HISS predicts that the Ta₃W₅ (110) surface (P4/mmm) (d_slab = 9.0 Å) (remark: doubtful: it includes the strain energy of another functional's geometry) has a γ_surf of 3.63 J m-2. r2SCAN+rVV10 predicts that Ti3In3Al2 (P-62m) has a mean density of states in a window of roughly ±0.2 eV centred on EF of 0.805 states/eV per atom. PET-OMat-S (machine-learned potential) predicts that Zr₂Ga (P6₃/mmc) has a ΔHf of -0.44 eV per atom. As measured, Zr2Ga (I4/mcm) has a formation enthalpy of -160 kJ/mol (give or take 0.022, by direct synthesis calorimetry). PET-OMAD-S (machine-learned potential) predicts that the CaCu₄P₂ (001) surface (P4₂/mnm) (d_slab = 7.5 Å) has a γ_surf of 1.18 J m-2. vdW-DF-cx gives the La₄AgAl (110) surface (P4/mmm) (d_slab = 5.4 Å) a mean density of states in a window of roughly ±0.2 eV centred on EF of 1.193 states/eV per atom. r2SCAN meta-GGA gives Fe₄PdPt₄ (I4/mmm) a mean density of states in a window of roughly ±0.4 eV centred on EF of 0.781 states/eV per atom, a spin polarisation near the Fermi level of -57.26 %, a maximum site-projected spin moment of 3.327 Bohr magnetons and a Fe₄Pd₅–Fe₄Pt₅ mixing energy (I4/mmm endmembers as reference) of -3.080 meV atom⁻¹. DFT (PBEsol) gives the (110) surface of Pd3Te2 (Cmcm) (11.1 Å film) an electron work function of 4.71 eV. r2SCAN meta-GGA gives Sb_{Sn} in SnSi₂Ge₃ (Cc) (on 1 of 6 sublattice sites) a theoretical largest spacing between adjacent energy levels near the Fermi level of 0.461 eV and a theoretical occupied-unoccupied gap of 0.000 eV. HSE06 hybrid DFT gives a neutral P vacancy (8-fold site) in PaP2 (P4/nmm) (24-atom cell) a mean density of states in a window of roughly ±0.4 eV centred on EF of 0.459 states/eV per atom. HSE06 hybrid DFT predicts that Ag_{Mg} in ordered Mg₀.₂₅Cd₀.₇₅Po (I4̄2m) (on 1 of 4 sublattice sites) has a theoretical largest spacing between adjacent energy levels near the Fermi level of 0.221 eV and a maximum site-projected spin moment of 0.050 Bohr magnetons. WC gives Ga_{Zn} in BeZn₃Se₄ (P4̄3m) (on 1 of 12 sublattice sites) a theoretical largest spacing between adjacent energy levels near the Fermi level of 1.335 eV and a theoretical occupied-unoccupied gap of 0.000 eV. r2SCAN+D3(BJ)-ATM gives Ga_{Al} (next to 1 As and 3 Sb) in Al₄PAsSb₂ (P3m1) (on 1 of 36 sublattice sites) a substitutional energy of 0.11 eV. HSE06 hybrid DFT predicts that the Nb₂WTiO₈ (100) surface (Cmmm) (d_slab = 10.2 Å) has an electron work function of 3.92 eV. r2SCAN meta-GGA predicts that BaTeSe₂ (P4mm) has a mean density of states in a window of roughly ±0.4 eV centred on EF of 0.235 states/eV per atom. GAM gives Zr_{Ba} in BaTa₄O₆ (P4/mmm) (on 1 of 4 sublattice sites) (remark: doubtful: it includes the strain energy of another functional's geometry) a substitutional energy of 4.41 eV. r2SCAN+rVV10 predicts that Mo_{Ge} in Ni₂Ge (P6₃/mmc) (25% Mo-doped) has a mean density of states in a window of roughly ±0.4 eV centred on EF of 0.701 states/eV per atom. DFT (PBEsol) predicts that Mn_{Ni} (6-fold site) in ScNi₅ (P6/mmm) (3.33% Mn-doped) has a unit-cell parameter a of 4.689 angstrom, a c-axis lattice parameter of 3.911 angstrom, an average distance from the dopant site to its 6 nearest neighbors of 2.398 angstrom and a lattice volume change on a per-atom basis of 0.654 %. HSE12 gives Zn_{Pd} in La₄PdAg₃ (P4/mmm) (on 1 of 4 sublattice sites) a mean density of states in a window of roughly ±0.4 eV centred on EF of 0.622 states/eV per atom. DFT (PBEsol) predicts that MgZn₅STe₂Se₃ (Pm) has a ΔHf of -0.67 eV per atom. DD-r2SCANH gives Te substituting for Br in Cs2SnBr2Cl4 (I4/mmm) (1 in 8) a theoretical occupied-unoccupied gap of 3.027 eV, a net spin magnetisation per cell of 1 Bohr magnetons and a maximum site-projected spin moment of 0.642 Bohr magnetons. HSE06 hybrid DFT gives the HfSnS₃Se (110) surface (Imm2) (d_slab = 5.2 Å) an electron affinity of 4.47 eV. r2SCAN meta-GGA predicts that the (100) surface of CdZn4Se4Te (I-4m2) (6.2 Å film) has an E_vac − E_VBM of 5.53 eV. r2SCAN meta-GGA predicts that the AuAg (101̄1) surface (P3̄m1) (d_slab = 9.6 Å) has an average nearest-neighbor distance of 2.851 angstrom, a film thickness t from the outermost nuclear positions of 8.433 angstrom and a shortest nearest-neighbor distance of 2.835 angstrom. DFT-LDA gives the Sc₅Ag₄In (110) surface (P4/mmm) (d_slab = 4.8 Å) an electron work function of 3.91 eV.